Calculated properties

HfV6Rh (P21/m)
functional: r2SCAN
maximum atomic magnetic moment μ_max: 1.22 Bohr magnetons
saturation magnetisation μ_0M_s: 0.00 T
abs(P(EF)): 0.00 %

NaCrP₂S₆ (Fdd2, orthorhombic)
functional: r2SCAN
mean atomic volume: 24 Å³ per atom

MnFeHfN3 (C2/m)
functional: r2SCAN
density ρ: 8.50 g/cm³
energy relative to competing phases: 107 meV atom⁻¹
cohesive energy: 5.62 eV atom⁻¹

NbCoB (Pnma)
functional: r2SCAN
remark: the magnetic order is undecided
magnetization M: 0.1 μB per atom

strontium carbonate (SrCO₃) (P-62c, hexagonal)
functional: r2SCAN
electronic contribution to the dielectric constant from r2SCAN: 2.43

LaMoN₃ (R3c, rhombohedral), (10-14) slab
functional: r2SCAN
remark: may be polar
surface energy σ: 2.1 J/m2

Li₂Fe₃Si₃ (P4/nmm, tetragonal)
functional: r2SCAN
formation energy per atom: -0.1 eV atom⁻¹

CoPdGa₂ (Fm-3m, cubic), double counting: fixed, bands: pbesol, kelvin: 600
functional: PBEsol+DMFT at 600 K with a fixed double counting, paramagnetic
energy gap from paramagnetic DMFT: 0.0 eV
ratio of the DMFT effective mass to the band mass: 1.90
Sommerfeld parameter γ per f.u. in dynamical mean-field theory (DMFT): 18.6 mJ/(mol K²)
largest long-time local moment (z component, paramagnetic DMFT): 0.62 Bohr magnetons
largest single-axis instantaneous local moment from dynamical mean-field theory: 1.46 Bohr magnetons

Mg₃VN₂Se₂ (P2₁/c, monoclinic)
functional: r2SCAN+rVV10
magnetization M: 0.0 μB per atom

CuAu-ordered Ga2SbAs (P-4m2)
functional: r2SCAN+rVV10
theoretical bandgap: 0.3 eV
measured: GaAs0.5Sb0.5 (alloy, F-43m): band gap = 0.81 eV

ZnCo₃MnFe₆GeO₁₆ (Cm, monoclinic)
functional: r2SCAN+U
bulk modulus: 176 GPa

In₄BiSb₃ (P2/m, monoclinic)
functional: r2SCAN+rVV10
mean atomic volume: 35 Å³ per atom

SrSn₂O₅ (P4₂/mnm, tetragonal)
functional: r2SCAN
formation energy per atom: -2.0 eV atom⁻¹

Y₂TiN₂ (Cm, monoclinic)
functional: r2SCAN
remark: the magnetic order is undecided
maximum atomic magnetic moment μ_max: 0.68 Bohr magnetons
saturation magnetisation μ_0M_s: 0.03 T
abs(P(EF)): 3 %
energy of the lowest non-ferromagnetic order relative to the ferromagnetic state: -1 meV per magnetic atom

Cu₂ZnI₄ (I-42m, tetragonal)
functional: r2SCAN
magnetization M: 0.0 μB per atom

ZnBeTe2 (Cmmm)
functional: r2SCAN+rVV10
mean atomic volume: 26 Å³ per atom

Mg₁₄ZnFeO₁₆ (Pmmm, orthorhombic)
functional: r2SCAN+U
bulk modulus: 169 GPa

InV₂O₄ (I4₁/amd, tetragonal)
functional: r2SCAN+U
maximal altermagnetic spin-splitting energy: 0.32 eV
mean altermagnetic band splitting: 0.060 eV
energy gain of the most stable altermagnetic configuration over the lowest non-altermagnetic one: 5.6 meV per magnetic atom

GaTcO₄ (I4₁md, tetragonal)
functional: r2SCAN
remark: the magnetic order is undecided
magnetization M: 0.3 μB per atom

ScHf₂Ni₉ (R-3m, rhombohedral)
functional: PBEsol
mean atomic volume: 12 Å³ per atom

SnGeC (Cmmm, orthorhombic)
functional: r2SCAN
formation energy per atom: 0.1 eV atom⁻¹

dicalcium germanide (Ca₂Ge) (Fm-3m, cubic)
functional: r2SCAN
rigidity modulus: 27 GPa
elastic modulus: 66 GPa

FeRu2S6 (Pca21), no spin
functional: r2SCAN+rVV10
formation energy per atom: -0.7 eV atom⁻¹

manganese monogermanide (MnGe) (P6/mmm, hexagonal)
functional: r2SCAN
theoretical bandgap: 0.0 eV
measured: MnGe (P213): band gap = 0 eV (a metal, no gap)